According to PBEsol, hexagonal zinc telluride (space group P63mc, No. 186) (shear strain of +1.12% between the [1-100] and [11-20] directions) has a theoretical minimum direct band gap of 1.237 eV. As measured, ZnTe (P63mc) has a band gap of 2.3 eV (nanostructure, micro-photoluminescence of single nanowires at room temperature).

According to HSE06, zinc-blende magnesium selenide (-1.6% (001) biaxial strain) has a theoretical minimum direct band gap of 3.655 eV. In experiments on unstrained MgSe (zinc blende, F-43m), the band gap is 4.05 eV (300 K).

According to HSE06, K2GeSnBi2 (space group P3m1, No. 156) (remark: doubtful: the gap is so narrow that the bands may be crossed or inverted) has a theoretical minimum direct band gap of 0.329 eV.

At the DD-r2SCANH level, zinc silicon nitride (space group R-3m, No. 166) shows a theoretical minimum direct band gap of 4.618 eV.

According to r2SCAN+D4+SOC, Mg3BiClI2 (space group Pm) has a theoretical minimum direct band gap of 0.949 eV.

At the HSE06 level, CdSiN2 (space group I-42d, No. 122) (at 20 gigapascals) shows a theoretical minimum direct band gap of 4.121 eV.

At the LDA level, Ba2ZnWO6 (space group Fm-3m) shows a theoretical minimum direct band gap of 3.206 eV.

At the OFR2 level, InGa3Al2N6 (space group P3m1, No. 156) shows a theoretical minimum direct band gap of 1.087 eV.

According to r2SCAN, CdZnGeSe4 (space group I-4, No. 82) (uniaxial strain ∥ [100]: +1.2%) has a theoretical minimum direct band gap of 1.315 eV.

At the r2SCAN level, AgHg2GaS4 (space group I-42m, No. 121) (+2% (001) biaxial strain) shows a theoretical minimum direct band gap of 0.526 eV.

According to HSE06, Mg2CdZn2Te5 (space group R3m) has a theoretical minimum direct band gap of 2.091 eV and a hole effective mass m_h* harmonically averaged over directions of 0.373 m0.

According to LDA (VWN), Ga3P2As (space group P3m1, No. 156) (-2.25% (0001) biaxial strain) has a theoretical minimum direct band gap of 1.149 eV.

At the HISS level, MgCdZn2Se4 (space group P-42m, No. 111) shows a theoretical minimum direct band gap of 2.777 eV.

According to r2SCAN+rVV10+SOC, CsCl3 (space group R-3m) (on the lattice of CsBr3) has a theoretical minimum direct band gap of 2.804 eV.

According to GW (G₀W₀@r2SCAN), Hf3S2Se3Te (space group Cm) has a theoretical minimum direct band gap of 0.880 eV.

According to r2SCANh, Sn6Si3Ge (space group R3m, No. 160) has a theoretical minimum direct band gap of 0.260 eV.